At the PET-OMat-S (machine-learned potential) level, SnHf$_5$Si$_2$ (I4/mcm, #140) shows an incompressibility of 124 GPa.
At the GGA-PBEsol level, Au$_3$Ge (I4/mmm, #139) shows a N(E) within ~0.2 eV of E$_F$ of 0.267 states/eV per atom, an average band velocity magnitude at E$_F$ of 8.691 10⁵ m/s, a polycrystalline shear modulus in the Voigt-Reuss-Hill approximation of 17.05 GPa, a modulus of elasticity (Hill average) of 49.18 GPa, a total energy with respect to the Pmmn structure of 9.87 meV per atom and a Poisson's ratio ν$_H$ in the Hill approximation of 0.442.
At the EAM (force field) level, AgCo$_3$TaTi (R3m, #160) (remark: without LO-TO splitting) shows a highest phonon wavenumber at q = 0 (without LO–TO splitting) of 382 cm-1.
According to GGA-PBEsol, Co$_4$V$_4$SiGe$_3$ (P$\bar{4}$3m, #215) has an a of 5.425 angstrom, a ρ of 7.130 g/cm3 and a mean nearest-neighbour (NN) spacing of 2.340 angstrom.
At the rVV10 level, CoC$_4$N$_2$H$_4$Br$_2$ (Cmmm, #65) (at the lattice parameters of CoC$_4$N$_2$H$_4$Cl$_2$) shows a net magnetization of 0.08 Bohr magnetons per atom.
At the GGA-PBEsol level, BiSn$_2$Cu (P2$_1$/m, #11) shows a N(E) within ~0.2 eV of E$_F$ of 0.504 states/eV per atom.
At the BLYP level, LiRbGeF$_6$ (P312, #149) shows a volume of 16.8 Å³/atom.
According to GGA-PBEsol, Pt7Ni (Fm-3m) (spins alternating (001) planes) has a net magnetization of 0.00 Bohr magnetons per atom.
At the GGA-PBEsol level, CrRbSe$_2$O$_8$ (P$\bar{3}$, #147) (magnetic configuration: parallel) shows an a of 4.956 angstrom, a c-axis length of 8.597 angstrom, a ρ of 3.844 g/cm3 and a mean nearest-neighbour (NN) spacing of 1.803 angstrom.
At the MACE-MPA-0 (machine-learned potential) level, AgCo$_4$Ir (P3m1, #156) shows a lowest optical-branch frequency at the BZ center (negative for an imaginary mode) of 43.24 cm-1.
At the r2SCAN+D3(BJ) level, C$_8$H$_6$I$_4$ (P$\bar{1}$, #2) shows a volume of 16.8 Å³/atom.
At the N12 level, CuAu$_3$Re (C2/c, #15) (-3% biaxial strain parallel to (100)) (remark: doubtful: the cells may differ in a second way, such as a distortion that only some of them made, so their differences needn't come from the stated change) shows a net magnetization of 0.05 Bohr magnetons per atom.
At the MS-PBEl level, Mo$_3$Ti$_4$Nb$_2$ (P$\bar{3}$m1, #164) shows a N(E) within ~0.2 eV of E$_F$ of 1.456 states/eV per atom.
According to r²SCAN, AgTa (P4/nmm, #129) (at the lattice parameters of TaPd) has a mean nearest-neighbour (NN) spacing of 2.731 angstrom and an Ag-site bond length averaged over the 14 nearest neighbours of 2.957 angstrom.
At the r²SCAN level, In$_5$Br$_4$I (C2/m, #12) (under +3.6% shear between [001] and [010]) shows an electron effective mass of 0.29 mₑ.
At the r²SCAN level, Al$_{12}$Y (Fm$\bar{3}$m, #225) shows a N(E) within ~0.4 eV of E$_F$ of 0.187 states/eV per atom, a polycrystalline shear modulus in the Voigt-Reuss-Hill approximation of 15.09 GPa, a modulus of elasticity (Hill average) of 41.52 GPa, a C$_{11}$ of 59.01 GPa, a C$_{12}$ of 53.67 GPa and a C$_{44}$ of 38.45 GPa.
At the GGA-PBEsol level, RhRb$_2$CsO$_4$ (I$\bar{4}$m2, #119) (-3% strain applied along the [001] axis) shows a N(E) within ~0.2 eV of E$_F$ of 0.487 states/eV per atom, a spin polarization near E$_F$ of 99.30 %, a maximum local spin moment of 0.897 μB, an energy relative to the unstrained structure of 2.226 meV per atom and a tension-positive uniaxial stress of -1.057 GPa.
As measured, CO2 (alpha-CO2 (cubic), Pa-3) has a highest zone-centre phonon of 2344 cm⁻¹ (film, 65 K, infrared transmission spectroscopy). At the rVV10 level, CO$_2$ (carbon dioxide) (Pnma, #62) (remark: without LO-TO splitting) shows a highest phonon wavenumber at q = 0 (without LO–TO splitting) of 2320 cm-1.
At the r2SCAN+rVV10 level, Ni$_9$Pt$_2$Ge (P4/mmm, #123) shows a net magnetization of 0.51 Bohr magnetons per atom.
According to DFT-LDA, YScGe2O7 (C2) has an electron effective mass of 0.47 mₑ.
According to PBEsol+DMFT, Ti$_2$Sb (P6$_3$/mmc, #194) has a computed bandgap energy of 0.00 eV.
According to GGA-PBEsol, SnAl$_4$GeTe$_2$ (I$\bar{4}$, #82) (ε = +2.4% along [110], all other strain components zero) has a m$_h$* (harmonic average over directions) of 0.171 mₑ, an energy relative to the unstrained structure of 4.227 meV per atom and a tension-positive uniaxial stress of 2.013 GPa.
At the GGA-PBEsol level, BaTiP2 (R-3m) (remark: without LO-TO splitting) shows a highest phonon wavenumber at q = 0 (without LO–TO splitting) of 305 cm-1.
According to HSE, Ca5PdCd4 (P4/mmm) (remark: doubtful: it includes the strain energy of another functional's geometry) has a formation enthalpy of -0.40 eV/atom.
At the r²SCAN level, Ni$_2$TiHfSi$_2$ (Amm2, #38) (+1.5% biaxial strain parallel to (001)) shows a N(E) within ~0.2 eV of E$_F$ of 0.554 states/eV per atom, an energy relative to the unstrained structure of 4.074 meV per atom and a mean biaxial stress (tension positive) of 3.054 GPa.
According to r2SCAN+SOC, HfPtGe (Pnma) (+1.5% biaxial strain in the (010) plane) has a volume of 17.0 Å³/atom.
At the GGA-PBEsol level, Au$_5$La (F$\bar{4}$3m, #216) shows a volume of 19.7 Å³/atom.
When unstrained FeSi2 (P4/mmm) is measured, the volume is 12.88 Å³/atom (diffraction). At the vdW-DF-cx level, FeSi2 (Fm-3m) (+0.5% biaxial strain in the (111) plane) shows a volume of 13.0 Å³/atom.
As measured, unstrained VPt3 (I4/mmm) has a saturation moment per atom of 0.025 μB (4.2 K, high-field magnetization to 150 kOe). According to r²SCAN, D022 VPt3 (I4/mmm) (-1% uniaxial strain along [001]) has a net magnetization of 0.26 Bohr magnetons per atom.
According to MACE-MPA-0 (machine-learned potential), Co$_8$WNb (P4/m, #83) has an incompressibility of 224 GPa.
At the DFT-LDA level, In$_2$Cu$_3$ (Cmce, #64) shows a N(E) within ~0.2 eV of E$_F$ of 0.323 states/eV per atom.
According to r²SCAN, TaSr$_2$NO$_3$ (Immm, #71) (under 6 GPa) has a m$_h$* (harmonic average over directions) of 0.352 mₑ.